First-principles data

Heusler CuNi2Sn by PBE -> average volume per atom 13 Å³/atom; vs observed: volume 13.05 Å³/atom (diffraction)
NbWS4 (Cm), +1% biaxial strain in the (100) plane by GFN1-xTB (tight binding) -> average volume per atom 17 Å³/atom
tetragonal Sr2LaTaO6 (#123) by PW91 -> average volume per atom 16 Å³/atom
tetragonal PbAl2TiO6 (#121), external pressure of 5 GPa by MACE-MPA-0 (machine-learned potential) -> average volume per atom 10 Å³/atom
Pb3ZrTi2O9 (Pmm2), -1% biaxial strain in the (001) plane by r²SCAN -> average volume per atom 14 Å³/atom
triclinic AgSnF6 (#2), -1.5% biaxial strain parallel to (001) by SevenNet-l3i5 (machine-learned potential) (remark: doubtful: it relaxed to a cell whose proportions differ from the given one's by over 8%) -> average volume per atom 16 Å³/atom; vs observed: unstrained AgSnF6 (P-1): volume 14.73 Å³/atom (diffraction)
hexagonal BaPt5 (#191), +1% biaxial strain parallel to (11-20) by PET-MAD-S 1.6 (machine-learned potential) -> average volume per atom 19 Å³/atom
trigonal Ir3Co7 (#156) by PBEsol (remark: doubtful: the run may have ended in a false, metastable or unconverged electronic or spin state) -> average volume per atom 12 Å³/atom
cinnabar-type mercuric oxide by PBE+D3 -> average volume per atom 16 Å³/atom; vs observed: HgO (Imm2): volume 16.13 Å³/atom (diffraction)
rhombohedral PbCd6S7 (#160) by r²SCAN -> average volume per atom 27 Å³/atom
orthorhombic Ni3Zn3Sn2 (#25), +1% uniaxial deformation along [001] by MACE-MPA-0 (machine-learned potential) -> average volume per atom 15 Å³/atom
alpha-germanium telluride (#160) by r2SCAN+rVV10 -> average volume per atom 27 Å³/atom; vs observed: GeTe (Fm-3m): volume 26.81 Å³/atom (diffraction)
orthorhombic Sn3SSe2 (#71) by LDA -> average volume per atom 25 Å³/atom
NiAs-type MoN (P63/mmc) by r²SCAN -> average volume per atom 10 Å³/atom; vs observed: MoN (P63mc): volume 10.01 Å³/atom (diffraction)
CsBa2AsCl2 (P-6m2), +2.25% uniaxial strain along [11-20] by PBE -> average volume per atom 40 Å³/atom
orthorhombic ordered Mg0.5Hg0.5F2 (#65), -0.8% biaxial strain parallel to (100) by CHGNet 0.3.0 (machine-learned potential) -> average volume per atom 14 Å³/atom